Formula  Symmetry  System  Theory  Result  measured
cadmium chromium selenide spinel  -  -  BLYP  net magnetic moment 0.86 μB per atom  saturation moment per atom = 0.8443 μB (single crystal, 4.5 K, dc saturation magnetization at 60 kOe)
C15 HfCo2  Fd-3m, #227  -  PET-OMat-S (machine-learned potential)  bulk modulus 169 GPa  bulk modulus = 167 GPa
HfTi2Cu4Si4  Imm2, #44  +1% biaxial (010) strain at constant perpendicular cell length  CHGNet 0.3.0 (machine-learned potential)  energy relative to the unstrained cell 2.916 meV/atom; mean in-plane stress, positive in tension 3.203 GPa  -
NaScTe2  R-3m, #166  -  GAM  volume 31.0 Å³ per atom  -